Computed values

Q: What does DFT (PBEsol) give for CoMn (space group Pm-3m, No. 221)?
A: The E_form is 0.0 eV atom⁻¹.

Task: estimate the DFT (PBEsol) result for RuPd2NiGe2 (space group P-4m2) (+1% uniaxial strain along [001]).
Answer: DOS near E_F (about ±0.2 eV) 0.788 states/eV per atom, strain energy 0.722 meV/atom and stress along the uniaxial loading direction (positive for tension) 1.606 GPa

Task: estimate the rVV10 result for ordered Au2Te0.5Se0.5 (space group P4mm, No. 99).
Answer: bulk elastic modulus 31 GPa

Task: estimate the HSE06 hybrid DFT result for CsKAgSb (space group P2_1/m, No. 11) (remark: without LO-TO splitting).
Answer: highest phonon wavenumber at q = 0 (without LO–TO splitting) 186 cm⁻¹

Q: What does r2SCAN meta-GGA give for ZrWCoSi2 (space group I-4m2) (-1.5% biaxial strain in the (110) plane)?
A: The DOS near E_F (about ±0.2 eV) is 0.577 states/eV per atom, the spin polarization P close to the Fermi level is -18.99 %, the largest on-site spin moment is 1.499 Bohr magnetons, the strain energy is 8.312 meV/atom and the average in-plane stress (σ_xx + σ_yy)/2 (tensile > 0) is -5.880 GPa.

Q: What does rVV10 give for PbFBr (space group P21/m)?
A: The volume per atom is 27 Å³/atom.
In experiments on PbFBr (P4/nmm), the volume is 22.10 Å³/atom (diffraction).

Task: estimate the r2SCAN meta-GGA result for AlIn2Se2P2 (space group C2/m, No. 12).
Answer: avg. NN distance at the P site (5 neighbors) 2.663 angstrom

Task: estimate the DFT (PBEsol) result for MgLaCuP2 (space group P3m1) (-2.4% biaxial strain in the (11-20) plane, other dimensions held).
Answer: lowest zone-centre optic mode frequency (negative when imaginary) 110.9 cm⁻¹

Q: What does DFT (PBEsol) give for Sr4SbTe2Cl (space group I4/mmm, No. 139) ((100)-plane biaxial strain: +2.4%, cell clamped out of plane)?
A: The strain energy is 9.442 meV/atom and the average in-plane stress (σ_xx + σ_yy)/2 (tensile > 0) is 1.682 GPa.

Task: estimate the HSE06 hybrid DFT result for InAl3N3As (space group P3m1).
Answer: calculated bandgap 0.0 eV

Q: What does LDA (VWN) give for La4O4TeS (space group Cmmm)?
A: The CBM effective mass is 0.63 m_0.

Q: What does r2SCAN+SOC give for Zn3Sc2Os (space group P4/mmm, No. 123)?
A: The volume per atom is 17 Å³/atom.